DFT results

Task: estimate the DFT-r2SCAN result for Mn3MgC in Pm-3m.
Answer: theoretical electronic band gap 0.00 eV

Q: What does revPBE give for a neutral P-on-In antisite in CuAu-ordered InGaP2 in P-4m2 (32-atom cell, from the pure elements) (remark: doubtful: it includes the strain energy of another functional's geometry)?
A: The formation energy is 1.98 eV.

Task: estimate the DFT-PBEsol result for Sn replacing As in orthorhombic Cs2SiAs2 in Ibam (12.5% Sn).
Answer: total magnetic moment per cell 1 μB and maximum atom-resolved spin moment 0.160 μB

Task: estimate the DFT-PBE result for the (001) surface of MnP-type NiSi in Pnma (11.2 Å film).
Answer: density of states within about 0.2 eV of the Fermi energy 0.405 states/eV per atom

Task: estimate the PW91 result for the (110) face of tetragonal NbP (niobium phosphide) in I4_1md (8.2 Å film) (remark: doubtful: it includes the strain energy of another functional's geometry).
Answer: surface energy γ 2.15 J/m²

Task: estimate the MACE-MPA-0 (machine-learned potential) result for Ga replacing Zn in ZnSe (zinc selenide) (1 in 16).
Answer: substitutional energy 0.69 eV

Q: What does MACE-MPA-0 (machine-learned potential) give for the (001) surface of Ta2NbGe6 in C222 (13.6 Å film)?
A: The surface energy γ is 1.45 J/m².

Q: What does DFT-PBE give for monoclinic TaTiSi4 in C2?
A: The density of states within about 0.4 eV of the Fermi energy is 0.408 states/eV per atom.

Q: What does PET-MAD-S 1.6 (machine-learned potential) give for trigonal Sn2AuPd in P-3m1?
A: The formation energy per atom is -0.30 eV/atom.

Q: What does MACE-MPA-0 (machine-learned potential) give for rhombohedral Zn2CdMgO4 in R3m?
A: The formation energy per atom is -1.72 eV/atom.

Task: estimate the DFT-PBEsol result for tetragonal Ga3Ta2 in P4/m.
Answer: density of states within about 0.2 eV of the Fermi energy 0.477 states/eV per atom

Q: What does PET-MAD-S 1.6+D3(BJ) (machine-learned potential) give for orthorhombic silver indium sulfide?
A: The cell volume per atom is 24.2 Å³ per atom.
In the lab, AgInS2 (Pna21) shows a volume of 24.22 Å³/atom (diffraction).

Task: estimate the PBE+D3(BJ) result for a freestanding sheet of 3R-molybdenum diselenide (1 layer).
Answer: ionisation energy 5.29 eV

Task: estimate the DFT (LDA) result for tetragonal SnSiC2 in P-4m2.
Answer: polycrystalline transverse sound velocity 4.753 km s⁻¹ and Debye temperature derived from elastic moduli 671.3 K

Q: What does DFT-PBEsol give for trigonal Sn2SiGe3 in P3m1?
A: The formation energy per atom is 0.06 eV/atom.

Q: What does DFT-PBE give for L12 Zn3Mn (remark: not the ground state)?
A: The density of states within about 0.2 eV of the Fermi energy is 0.576 states/eV per atom, the mean carrier speed at the Fermi energy is 4.959 10⁵ m/s, the spin polarization near the Fermi level is -30.26 % and the maximum atom-resolved spin moment is 2.897 μB.
In the lab, Zn3Mn (α) shows an ordered moment of 2.5 μB (for Mn, neutron diffraction).

Task: estimate the MACE-MPA-0 (machine-learned potential) result for HfZrO4 in Pban.
Answer: formation energy per atom -3.59 eV/atom

Q: What does DFT-PBEsol give for orthorhombic ZnMg3O4 in Pmmm?
A: The theoretical largest gap near E_F is 2.919 eV and the theoretical electronic gap between occupied and empty levels is 2.919 eV.

Q: What does DFT (LDA) give for ZrGeSi4N8 in Pm (remark: doubtful: it includes the strain energy of another functional's geometry)?
A: The formation energy per atom is -1.37 eV/atom.

Task: estimate the DFT-r2SCAN result for the (110) face of orthorhombic Ni2Co3Ru in Pmmm (6.1 Å film) (remark: doubtful: it includes the strain energy of another functional's geometry).
Answer: surface energy γ 2.17 J/m²

Q: What does DFT-HSE06 give for the (11-20) face of rhombohedral HgCdSeTe in R3m (6.7 Å film)?
A: The ionisation energy is 5.73 eV.

Q: What does DFT-PBEsol give for the (010) face of orthorhombic VTiSi4 in Amm2 (5.2 Å film)?
A: The surface energy γ is 2.13 J/m².

Q: What does DFT-PBE give for 2H-gold?
A: The cell volume per atom is 18.0 Å³ per atom.
In experiments on Au (P63/mmc), the volume is 17.77 Å³/atom (diffraction).

Q: What does DFT-PBE give for orthorhombic ZrHfSO3 in Amm2?
A: The hole effective mass m_h* harmonically averaged over directions is 0.908 m_e.